α-Fe₂O₃
functional: DFT-r2SCAN
heat of formation: -1.7 eV per atom
lab value: formation enthalpy -824.2 kJ/mol (haematite, 298.15 K)

BaVO₃ (space group #164)
functional: DFT-r2SCAN
mass density: 6.13 g/cc
decomposition energy ΔEd (compound minus competing phases): 68 meV per atom
cohesion energy: 6.01 eV per atom

Mn₇F₁₆ (space group #148), (11-23) slab
functional: r2SCAN+U
γ_surf: 0.4 J/m^2

PbF₂ (space group #225), temperature: 300, carriers: electrons, doping: 19
functional: DFT-r2SCAN
P-wave modulus (AMSET input): 110 GPa

W₂FeB₂ (space group #127)
functional: r2SCAN with spin-orbit coupling, self-consistent
K (self-consistent r2SCAN+SOC): 1.15 MJ/m³
self-consistent r2SCAN magnetic anisotropy energy per magnetic atom: 0.3775 meV

BaMo2TeO9 (space group P21)
functional: DFT-r2SCAN
mean atomic volume: 14 Å³/atom
lab value: volume 14.02 Å³/atom (293 K, diffraction)

Ni₂Ge (space group #194)
functional: PBEsol+DMFT at 600 K with a fixed double counting, paramagnetic
energy gap from paramagnetic DMFT: 0.0 eV
m*/m_band (DMFT): 1.37
DMFT electronic specific heat coefficient per formula unit: 5.7 mJ/(mol K²)
largest equal-time local moment ⟨m_z²⟩^(1/2) from dynamical mean-field theory (DMFT): 0.99 μ_B
largest PM-state long-lived site magnetic moment along one axis calculated with DMFT: 0.10 μ_B

In₅SnSb₃Te (space group #1), (03-1) slab
functional: r2SCAN+rVV10
γ_surf: 0.5 J/m^2

FeCo₃Ge (space group #160)
functional: DFT-r2SCAN
theoretical Eg: 0.0 eV

ZrNF (space group #166)
functional: AFQMC on cohesion (against r2SCAN)
change in cohesive energy on going from DFT to auxiliary-field QMC: 0.09 eV per atom

Cu2Al2Te3S (space group C2), (11-1) surface
functional: r2SCAN+rVV10
γ_surf: 0.5 J/m^2

Ti₂VO₄ (space group #12), start: HSE06
functional: spin-polarised G0W0@HSE06 (with PBEsol+U's spin-orbit coupling added)
SOC-corrected G₀W₀ bandgap (HSE06 starting point): 2.36 eV
conduction band edge spin splitting (HSE06+G0W0 with SOC): 0.00 eV
E(lowest empty d) − E_CBM (G₀W₀/HSE06 + SOC): 0.00 eV

Ca(SH)₂ (space group #58)
functional: DFT-r2SCAN
magnetic moment per atom: 0.0 Bohr magnetons per atom

HfMn₃ (space group #156)
functional: DFT-r2SCAN
shear modulus G: 83 GPa
Young's modulus: 187 GPa

Zn₃MnFe₈O₁₆ (space group #115)
functional: r2SCAN+U
maximum magnetic moment on an individual atom: 4.01 μ_B
μ_0M_s: 0.00 T
lowest energy among non-FM spin configurations, referenced to FM: -64 meV per magnetic atom

Ti₄PdZn (space group #123)
functional: DFT-r2SCAN
heat of formation: -0.3 eV per atom